When ZrZn2Ga in P4/mmm is calculated with r2SCAN meta-GGA, the lattice constant a is 3.987 Å, the lattice constant c is 4.126 Å, the density is 7.386 g/cm³ and the mean distance to the nearest neighbour is 2.819 Å. We ran DFT (PBEsol) on Li$_{2}$O in P4$_{2}$/mnm, no. 136 and found that its lattice constant a is 4.288 Å, its lattice constant c is 3.065 Å, its density is 1.760 g/cm³ and its mean distance to the nearest neighbour is 1.890 Å. Experiment gives Li2O (Fm-3m) a density of 2.013 g/cm³ (given as specific gravity). When B$_{2}$CaHfO$_{6}$ in R-3c, no. 167 ((0001) plane strained biaxially by -2.4%) is calculated with r2SCAN meta-GGA, the lattice constant a is 4.784 Å, the lattice constant c is 33.52 Å, the density is 5.041 g/cm³, the mean distance to the nearest neighbour is 1.538 Å, the shortest distance from B to its first shell of neighbours is 1.369 Å and the longest distance from B to its first shell of neighbours is 1.369 Å. When InSTeY in R3m, no. 160 is calculated with r2SCAN meta-GGA, the lattice constant a is 4.215 Å, the lattice constant c is 23.94 Å, the density is 4.916 g/cm³ and the mean distance to the nearest neighbour is 2.938 Å. When F$_{6}$SrZn$_{2}$ in C2/m, no. 12 ((001) plane strained biaxially by +1.2%) is calculated with r2SCAN meta-GGA, the lattice constant a is 10.31 Å, the lattice constant b is 4.058 Å, the lattice constant c is 7.373 Å, the density is 4.144 g/cm³, the mean distance to the nearest neighbour is 2.046 Å and the shortest distance from Zn to its first shell of neighbours is 1.949 Å. We ran r2SCAN meta-GGA on F$_{6}$FeMg in R-3, no. 148 (remark: doubtful: two programs disagree under PBEsol) and found that its lattice constant a is 5.031 Å. We ran r2SCAN meta-GGA on Al$_{2}$InN$_{3}$ in P-3m1, no. 164 (+0.8% uniaxial strain parallel to [11-20]) and found that its lattice constant a is 3.001 Å, its lattice constant c is 7.449 Å, its density is 5.993 g/cm³, its mean distance to the nearest neighbour is 2.087 Å, its shortest distance from In to its first shell of neighbours is 2.264 Å and its longest distance from In to its first shell of neighbours is 2.273 Å. We ran DFT (PBEsol) on ordered Sn$_{0.25}$Si$_{0.75}$ in Cmcm, no. 63 and found that its lattice constant a is 8.163 Å, its lattice constant b is 11.53 Å, its lattice constant c is 3.924 Å, its density is 3.652 g/cm³, its mean distance to the nearest neighbour is 2.426 Å and its shortest distance from Si to its first shell of neighbours is 2.377 Å. We ran r2SCAN meta-GGA on ordered Sn$_{0.125}$Ge$_{0.75}$Si$_{0.125}$ in P3m1, no. 156 and found that its lattice constant a is 4.065 Å, its lattice constant c is 13.36 Å, its density is 5.062 g/cm³ and its mean distance to the nearest neighbour is 2.472 Å. When Ag3AuSe2 in R32 (+1% uniaxial strain along [11-20]) is calculated with r2SCAN meta-GGA, the lattice constant a is 7.355 Å, the lattice constant c is 8.509 Å, the density is 8.408 g/cm³, the mean distance to the nearest neighbour is 2.641 Å, the shortest distance from Au to its first shell of neighbours is 2.475 Å and the longest distance from Au to its first shell of neighbours is 2.475 Å. Experiment gives unstrained Ag3AuSe2 (fischesserite, I4132) a density of 9.1 g/cm³ (X-ray density). When InSn in I41/amd is calculated with r2SCAN meta-GGA, the lattice constant a is 4.916 Å, the lattice constant c is 8.884 Å, the density is 7.225 g/cm³ and the mean distance to the nearest neighbour is 3.313 Å. We ran r2SCAN meta-GGA on Hf2MoTl in Cmmm and found that its lattice constant a is 4.891 Å, its lattice constant b is 4.895 Å, its lattice constant c is 6.750 Å, its density is 13.51 g/cm³, its mean distance to the nearest neighbour is 2.923 Å and its mean distance from Tl to its 14 nearest neighbours is 3.231 Å. When Br$_{4}$C$_{6}$O$_{6}$Ru$_{2}$ in C2/m, no. 12 (at 0.5 GPa) is calculated with r2SCAN+D3(BJ), the lattice constant a is 10.44 Å, the lattice constant b is 7.306 Å, the lattice constant c is 9.180 Å, the density is 3.427 g/cm³, the mean distance to the nearest neighbour is 1.538 Å and the shortest distance from Ru to its first shell of neighbours is 1.877 Å. We ran HSE06+D3 on ClFILa in R3m, no. 160 ((0001) plane strained biaxially by +1.5%) and found that its lattice constant a is 4.289 Å, its lattice constant c is 21.78 Å, its density is 4.598 g/cm³, its mean distance to the nearest neighbour is 2.817 Å, its shortest distance from Cl to its first shell of neighbours is 2.979 Å and its longest distance from Cl to its first shell of neighbours is 2.985 Å. We ran r2SCAN meta-GGA on ordered Rb$_{2}$S$_{0.5}$Se$_{0.5}$ in P4/mmm, no. 123 ((001) plane strained biaxially by -1%) and found that its lattice constant a is 5.533 Å, its lattice constant c is 7.981 Å, its density is 3.078 g/cm³, its mean distance to the nearest neighbour is 3.389 Å, its shortest distance from Rb to its first shell of neighbours is 3.378 Å and its longest distance from Rb to its first shell of neighbours is 4.104 Å. When pyroxene-type BiGaO$_{3}$ is calculated with r2SCAN meta-GGA, the lattice constant a is 5.432 Å, the lattice constant b is 5.141 Å, the lattice constant c is 9.968 Å, the density is 7.796 g/cm³, the mean distance to the nearest neighbour is 1.917 Å and the shortest distance from Ga to its first shell of neighbours is 1.848 Å. In the lab, it shows a = 5.416, b = 5.133, c = 9.937 Å (time-of-flight neutron powder diffraction, on the paper's own axes). When YGe2 in Fddd is calculated with r2SCAN meta-GGA, the lattice constant a is 5.610 Å, the lattice constant b is 5.605 Å, the lattice constant c is 16.55 Å, the density is 5.977 g/cm³, the mean distance to the nearest neighbour is 2.706 Å and the mean distance from Ge to its 3 nearest neighbours is 2.540 Å. When WMoRu6 in P-6m2 is calculated with r2SCAN meta-GGA, the lattice constant a is 5.465 Å, the lattice constant c is 4.334 Å, the density is 13.13 g/cm³ and the mean distance to the nearest neighbour is 2.680 Å. When Sr$_{4}$Te$_{3}$ in R-3m, no. 166 is calculated with r2SCAN meta-GGA, the lattice constant a is 4.674 Å, the lattice constant c is 46.05 Å, the density is 4.194 g/cm³, the mean distance to the nearest neighbour is 3.333 Å, the shortest distance from Te to its first shell of neighbours is 3.328 Å and the longest distance from Te to its first shell of neighbours is 3.345 Å. We ran r2SCAN meta-GGA on Pt$_{8}$Re in I4/mmm, no. 139 and found that its lattice constant a is 8.368 Å, its lattice constant c is 3.906 Å, its density is 21.21 g/cm³ and its mean distance to the nearest neighbour is 2.720 Å. When ordered Na$_{0.5}$Li$_{0.5}$AuF$_{4}$ in C2/m, no. 12 ((001) plane strained biaxially by +1.2%) is calculated with HSE06 hybrid DFT, the lattice constant a is 9.445 Å, the lattice constant b is 6.671 Å, the lattice constant c is 7.259 Å, the density is 5.307 g/cm³, the mean distance to the nearest neighbour is 1.945 Å and the shortest distance from F to its first shell of neighbours is 1.910 Å. We ran r2SCAN meta-GGA on scheelite-type BaWO4 in I41/a (-2% biaxial strain in the (001) plane) and found that its lattice constant a is 5.531 Å, its lattice constant c is 12.96 Å, its density is 6.454 g/cm³, its mean distance to the nearest neighbour is 1.940 Å, its shortest distance from Ba to its first shell of neighbours is 2.737 Å and its longest distance from Ba to its first shell of neighbours is 2.756 Å. Experiment gives unstrained BaWO4 (tetragonal, I41/a) a = 5.613, c = 12.72 Å and a density of 6.35 g/cm³. When GeSiSn in P3m1, no. 156 ((0001) plane strained biaxially by +1%) is calculated with r2SCAN meta-GGA, the lattice constant a is 4.215 Å, the lattice constant c is 10.19 Å, the density is 4.649 g/cm³, the mean distance to the nearest neighbour is 2.506 Å, the shortest distance from Si to its first shell of neighbours is 2.348 Å and the longest distance from Si to its first shell of neighbours is 2.590 Å. When ordered AgInS$_{0.5}$Te$_{1.5}$ in C2, no. 5 (at 1.5 GPa) is calculated with HSE06 hybrid DFT, the lattice constant a is 13.69 Å, the lattice constant b is 6.352 Å, the lattice constant c is 6.263 Å, the density is 5.842 g/cm³, the mean distance to the nearest neighbour is 2.610 Å and the mean distance from the In site to its 4 nearest neighbours is 2.707 Å.